| compound | space group | functional | remark | volume [Å³/atom] | measured |
|---|---|---|---|---|---|
| ThOTe | P4/nmm | r2SCAN meta-GGA | it relaxed far from the starting structure | 24.4 | volume = 21.47 Å³/atom (diffraction) |
| zinc telluride (ZnTe) | F$\bar{4}$3m | r²SCAN+D3 | - | 28.1 | volume = 28.22 Å³/atom (diffraction) |